{"compound": "Heusler Co₂FeGe", "experimental value": "a = 5.743 Å", "method": "AM05", "lattice constant a [Å]": 5.640}
{"compound": "scheelite SrWO₄", "method": "GGA-PBE", "highest phonon at Γ with LO-TO splitting [cm⁻¹]": 899}
{"compound": "InSb", "experimental value": "zone-centre TO phonon 179.8 cm⁻¹ (Raman)", "method": "r²SCANh", "TO phonon at Γ [cm⁻¹]": 178}
{"compound": "chalcopyrite LiGaTe₂", "system": "lattice parameters and atomic positions from r2SCAN+rVV10", "experimental value": "band gap 2.41 eV (chalcopyrite, single crystal, 298 K)", "method": "QSGW with the vertex", "calculated band gap [eV]": 3.08}
{"compound": "chalcopyrite AgAlS₂", "experimental value": "volume 20.80 Å³/atom (diffraction)", "method": "AM05", "volume [Å³/atom]": 20.9}
{"compound": "monoclinic K₃Ta₂AsS₁₁", "space_group": "Cc", "method": "r²SCAN-L", "lattice constant a [Å]": 14.433, "lattice constant b [Å]": 12.609, "lattice constant c [Å]": 9.577, "cell angle β [degrees]": 99.98}
{"compound": "rock-salt RbF", "experimental value": "volume 22.43 Å³/atom (diffraction)", "method": "HSE06+D3", "volume [Å³/atom]": 21.7}
{"compound": "NaCl-type SrO", "experimental value": "static permittivity 13.3 (273 K, dielectric measurement at 2 MHz)", "method": "r²SCAN+rVV10", "static dielectric constant": 16.2}
{"compound": "hausmannite (Mn₃O₄)", "method": "r²SCAN+rVV10", "remark": "the highest polar mode's", "TO phonon at Γ [cm⁻¹]": 595}
{"compound": "weissbergite (TlSbS2)", "space_group": "P-1", "method": "PBE0", "formation energy [eV/atom]": -0.38}
{"compound": "hexagonal Ce₃Al", "space_group": "P6₃/mmc", "experimental value": "formation enthalpy -110 kJ/mol (give or take 0.02, at 300 K, by direct isoperibol calorimetry)", "method": "RPBE", "formation energy [eV/atom]": -0.18}
{"compound": "CdI2-type MnI₂", "system": "at the r2SCAN+U+rVV10 geometry", "experimental value": "MnI2 (P-3m1): band gap 4.4 eV (film, 1 layer, scanning tunnelling microscopy and spectroscopy)", "method": "CAM-B3LYP", "calculated least direct gap [eV]": 6.31}